Simulation summary

r2SCAN meta-GGA gives LHO pyrochlore an enthalpy of formation of -3.85 eV/atom. r2SCAN meta-GGA predicts that Ga2Co5Fe (#123) has an atomic volume of 11.5 Å³ per atom. r2SCAN meta-GGA predicts that Ti4MoC4 (I4/m) has a tensile strain at maximum stress of 24 % and an ideal strength under tension parallel to c of 33.0 GPa. r2SCAN meta-GGA gives dipotassium hexachlorotungstate (#139) a crystallographic density D_x of 3.25 g/cm3, a signed distance to the hull of all other phases (positive above) of -23 meV atom⁻¹ and a cohesive energy of the solid of 3.57 eV/atom. r2SCAN meta-GGA predicts that beta-gallium mononitride has an atomic volume of 11.4 Å³ per atom. In experiments on GaN (P63mc), the volume is 11.52 Å³/atom (diffraction). r2SCAN meta-GGA gives CoDy6Te2 (#38) an atomic volume of 26.2 Å³ per atom. r2SCAN meta-GGA gives Co2TaB (#62) (remark: the magnetic order is undecided) a total magnetic moment per atom of 0.00 μB per atom. r2SCAN meta-GGA predicts that LaLi3S3 (#148) has an enthalpy of formation of -1.83 eV/atom. HSE06 hybrid DFT predicts that Al4CdAs4S (#160) has a calculated minimum direct energy gap of 2.42 eV. r2SCAN meta-GGA predicts that Al5As3S3 (#25) has an enthalpy of formation of -0.88 eV/atom. r2SCAN+rVV10 predicts that CdPb3Se4 (#166) has an atomic volume of 27.2 Å³ per atom. HSE06 hybrid DFT predicts that ordered InAs0.75P0.25 (#215) has a calculated E_gap of 0.66 eV. HSE06 hybrid DFT gives ZnSeO4 (F-43m) a calculated minimum direct energy gap of 4.86 eV. HSE06 hybrid DFT gives Y3ONS2 (#12) a calculated minimum direct energy gap of 3.35 eV. r2SCAN meta-GGA predicts that a (021)-oriented CoY3O6 surface (#36) has a surface energy per unit area of 1.22 J/m². r2SCAN+DMFT at 600 K with a fixed double counting, paramagnetic gives B2 NiMn an energy gap from paramagnetic DMFT of 0.0 eV, a largest equal-time local moment ⟨m_z²⟩^(1/2) from dynamical mean-field theory (DMFT) of 3.71 Bohr magnetons and a largest long-lived local moment of the paramagnet along a single axis from dynamical mean-field theory of 3.56 Bohr magnetons. As measured, NiMn (L1_0, P4/mmm) has a band gap of 0 eV (a metal, no gap). r2SCAN meta-GGA gives Ir3Si2 (#164) a total magnetic moment per atom of 0.00 μB per atom. r2SCAN meta-GGA gives a (2-21)-oriented Ni9ZnO10 surface (#2) an ionization potential of 4.76 eV. rev-vdW-DF2 predicts that monoclinic tricobalt tetraselenide has an enthalpy of formation of -0.30 eV/atom. When Co0.75Se (alloy, γ) is measured, the formation enthalpy is -54.5 kJ/mol, or -0.323 eV/atom (298.15 K, recalculated from 700 K with estimated heat capacity, electrochemical cell EMF). r2SCAN meta-GGA predicts that LaPd2ZnAl (P4/nmm) has an atomic volume of 19.6 Å³ per atom. HSE06 hybrid DFT predicts that SnKO2 (#2) has a calculated E_gap of 3.61 eV. r2SCAN meta-GGA predicts that MnCu8 (I4/mmm) has a modulus of rigidity of 55 GPa and an elastic modulus of 148 GPa. PBEsol+DMFT at 600 K predicts that W3ZrN4 (#221) has a magnetic-ion character at the poorer band edge in DMFT, set to 0 if gapless or if a wide band determines the gap of 0.00 %. r2SCAN meta-GGA gives a (111)-oriented Al6Fe surface (#63) (without spin polarization) an E_vac − E_F of 4.32 eV. r2SCAN+rVV10 predicts that GaAuFe2Te4 (#121) has a crystallographic density D_x of 6.51 g/cm3, a signed distance to the hull of all other phases (positive above) of 95 meV atom⁻¹ and a cohesive energy of the solid of 3.42 eV/atom. PBEsol+DMFT at 600 K with a fixed double counting predicts that Ni2CuO4 (#227) (double counting: fixed, bands: pbesol, kelvin: 600) has a magnetic-ion character at the poorer band edge in DMFT, set to 0 if gapless or if a wide band determines the gap of 0.00 %. r2SCAN meta-GGA predicts that Sr3Li4Si2N6 (#12) has a crystallographic density D_x of 3.91 g/cm3, a signed distance to the hull of all other phases (positive above) of -17 meV atom⁻¹ and a cohesive energy of the solid of 4.39 eV/atom. the RPA on formation and cohesion (on r2SCAN's orbitals) gives orthorhombic perovskite scandium orthoaluminate a compound formation energy from RPA total energies of -3.62 eV/atom and a RPA cohesive energy of 6.53 eV/atom. r2SCAN+rVV10 predicts that a (110)-oriented In2SrI8 surface (#12) has an ionization potential of 6.78 eV. r2SCAN+U gives CaV4O6 (P21/m) a modulus of rigidity of 85 GPa and an elastic modulus of 220 GPa. r2SCAN meta-GGA predicts that a (201)-oriented MnTmSi surface (#62) has an E_vac − E_F of 3.59 eV. HSE06 hybrid DFT gives Ti2MnMgO6 (#146) a largest site-resolved magnetic moment of 4.16 Bohr magnetons, a magnetization of 0.00 T and an energy by which FM order is favored over the best competing order of -3 meV per magnetic atom.